InSb-I by PW91 → G_Hill 19.99 GPa, VRH Young's modulus 50.93 GPa, elastic constant C11 55.58 GPa, elastic constant C12 28.57 GPa, elastic constant C44 25.99 GPa, ν_VRH 0.274; vs experiment: shear modulus = 23 GPa (isotropic average), Young's modulus = 61.9 GPa (zincblende, isotropic polycrystal average), C11 = 66.7 GPa (cubic, single crystal), C12 = 36.5 GPa (300 K), C44 = 30.2 GPa (cubic ZnS structure), Poisson's ratio = 0.298 (isotropic average of measured elastic constants)
rhombohedral ordered CdS₀.₅Se₀.₅ (space group R-3m, No. 166) by PBEsol (remark: doubtful) → density of states within about 0.2 eV of the Fermi energy 0.136 states/eV per atom
cubic CoRh₂O₄ (space group Fd-3m, No. 227), -2.25% biaxial strain in the (001) plane by PBE → calculated energy gap 0.24 eV
Nb2MoVSe8 (space group Pm) by PBE (remark: doubtful: it includes the strain energy of another functional's geometry) → formation energy per atom -0.54 eV atom⁻¹
CuPt-ordered Ga₀.₅Al₀.₅As, -1.5% uniaxial strain along [0001] by GFN1-xTB (tight binding) → ΔE vs. the undeformed cell 1.513 meV per atom, axial stress under uniaxial loading (tensile positive) -1.423 GPa
Ru2RhNiAl4 (space group R-3m) by PET-OMat-S (machine-learned potential) → G_Hill 109.2 GPa, VRH Young's modulus 274.2 GPa, elastic constant C11 335.9 GPa, elastic constant C12 113.8 GPa, elastic constant C13 109.1 GPa, elastic constant C33 343.0 GPa
VPtTe4 (space group P2/m), at 4 GPa by r2SCAN+rVV10 → magnetic moment per atom 0.30 μ_B/atom
cubic AuMn (space group Pm-3m, No. 221) by PBE (remark: not the ground state) → mean atomic volume 16.7 A^3/atom
tetragonal ThInTe (space group P4/nmm, No. 129) by r2SCAN → bulk elastic modulus 71 GPa
BiSbSeTe₂, freestanding sheet by HSE06 → valence band maximum below the vacuum level 5.34 eV
ordered InSe₀.₅S₀.₅, freestanding sheet, -1.5% biaxial strain in its plane by PBEsol → CBM effective mass 0.22 m0
cubic MnAg (space group Pm-3m, No. 221) by r2SCAN+rVV10 (remark: not the ground state) → calculated energy gap 0.00 eV